According to HSE06+D3(BJ), trigonal ZrHf₂SeTe₅ (P3m1, trigonal) has a density of states within about 0.2 eV of the Fermi level of 0.165 states/eV per atom.
According to r²SCAN, hexagonal CoNbP (P6̄2m, hexagonal) has a phonon-limited resistivity at 300 K of 98 μΩ cm.
According to HSE, rhombohedral Al₂Ga₂Sc₃N₇ (R3̄m, rhombohedral) (using the Sc₃In₂Al₂N₇ cell parameters) has a calculated band gap of 1.6 eV.
At the r²SCAN level, monoclinic Al₂GaInSb₄ (Cm, monoclinic) shows a volume of 31 Å³ per atom.
According to r²SCAN, wulfenite (MoPbO₄) has a calculated band gap of 3.0 eV.
At the HSE level, tetragonal YLaO₂Te (I4mm, tetragonal) shows a calculated smallest direct gap of 3.072 eV and a hole mass (harmonic mean over directions) of 0.461 m_e.
At the GGA-PBEsol level, tetragonal ZnHfCd (I4mm, tetragonal) shows a volume of 18 Å³ per atom.
At the HSE level, orthorhombic GaAl₂Ag₃Au₃Y₃ (Imm2, orthorhombic) shows a density of states within about 0.4 eV of the Fermi level of 0.308 states/eV per atom.
At the HSE level, AgNi2AlO4 (I-42m) (-1.2% biaxial strain in the (110) plane) shows a largest spin moment on one atom of 1.742 μB, an energy relative to the unstrained cell of -125.6 meV/atom and a mean in-plane stress, positive in tension of 1.971 GPa.
At the r²SCAN level, Li2GaVO4 (I-4) (remark: doubtful) shows a hole mass (harmonic mean over directions) of 7.733 m_e.
According to HSE, orthorhombic Ga₃In₂P₂As₃ (Imm2, orthorhombic) (+2% biaxial strain parallel to (001)) has a calculated band gap of 1.0 eV.
At the HSE level, cubic AgAuCaBa (F4̄3m, cubic) shows a lowest optical phonon at the zone centre (negative if imaginary) of 38.89 cm⁻¹.
According to r²SCAN, kotulskite (PdTe) (uniaxially strained by -2.25% along [0001]) has a volume of 22 Å³ per atom. Measurements on unstrained PdTe (P63/mmc) find a volume of 21.17 Å³/atom (diffraction).
According to r²SCAN, L12 PtFe₃ (+1.5% biaxial strain parallel to (111)) has a volume of 13 Å³ per atom. Measurements on unstrained PtFe3 (Pm-3m) find a volume of 12.97 Å³/atom (diffraction).
According to GGA-PBEsol, rhombohedral Ca₂SSe (R3̄m, rhombohedral) (-0.75% biaxial strain parallel to (0001)) has a long-wavelength refractive index (mean over directions) of 2.361 and a birefringence (extraordinary less ordinary index) of -0.002.
According to LDA, hexagonal ZrSe₂ (P6₃/mmc, hexagonal) has a density of states within about 0.2 eV of the Fermi level of 0.336 states/eV per atom.
According to PET-MAD-S 1.6 (machine-learned potential), Mo3Ru2Cu (P4/mmm) has a lowest optical phonon at the zone centre (negative if imaginary) of 86.96 cm⁻¹.
According to GGA-PBEsol, monoclinic Ag₂PdNiO₄ (P2/m, monoclinic) has a volume of 12 Å³ per atom.
According to r²SCAN, orthorhombic Nb₄CN₃ (Cmm2, orthorhombic) has a volume of 11 Å³ per atom.
At the r²SCAN level, monoclinic Y₄N₂Br₅Cl (Cm, monoclinic) shows a formation energy of -2.3 eV per atom.
According to r2SCAN+rVV10, tetragonal Fe₂Pb₂OS₂F₂ (I4/mmm, tetragonal) (-1% biaxial strain parallel to (001)) has a largest spin moment on one atom of 3.395 μB.
At the GGA-PBEsol level, tetragonal SnInCu (P4/nmm, tetragonal) shows a volume of 21 Å³ per atom.
According to r²SCAN, TaNiAl (Imma) (on the lattice of TaAgAl) has a lowest optical phonon at the zone centre (negative if imaginary) of 24.82 cm⁻¹.
At the r²SCAN level, LiHfRhSn (F-43m) shows a calculated band gap of 1.5 eV.